{"compound": "ZnHgSSe", "space_group": "#25", "system": "+3% equibiaxial strain in (001)", "method": "PBEsol", "volume per atom [Å³ per atom]": 24.2}
{"compound": "gamma-TeO2", "space_group": "#19", "system": "-0.75% equibiaxial strain in (001)", "observed": "TeO2 (P212121): a = 4.351, b = 4.898, c = 8.576 Å (diffraction, on the paper's own axes); unstrained TeO2 (paratellurite, P41212): density 5.9 g/cm³ (single crystal, 293 K)", "method": "PBE", "lattice parameter along the a axis [angstrom]": 4.443, "unit-cell edge length b [angstrom]": 5.073, "unit-cell edge length c [angstrom]": 8.854, "density [g cm⁻³]": 5.313, "mean distance to the closest neighbouring atom [angstrom]": 1.900, "shortest bond length from O to its first coordination sphere [angstrom]": 1.881}
{"compound": "ZB GaAs", "observed": "band gap 1.42 eV (zincblende, 300 K, spectroscopic ellipsometry)", "method": "rSCAN", "calculated band gap [eV]": 0.91}
{"compound": "PtSSe", "system": "ultrathin sheet", "method": "PBE", "remark": "doubtful", "electron affinity χ [eV]": 4.84}
{"compound": "CaAl2ZrO6", "space_group": "#123", "method": "r2SCAN", "volume per atom [Å³ per atom]": 9.7}
{"compound": "CaBe2Ge2-type SrPt2As2", "system": "+3% equibiaxial strain in (001)", "method": "PBEsol", "strain component in the direction normal to (001) [%]": -3.649}
{"compound": "NaSrNbBiO6", "space_group": "F-43m", "method": "r2SCAN", "volume per atom [Å³ per atom]": 14.3}
{"compound": "HfWO4", "space_group": "#65", "method": "PBE", "volume per atom [Å³ per atom]": 12.2}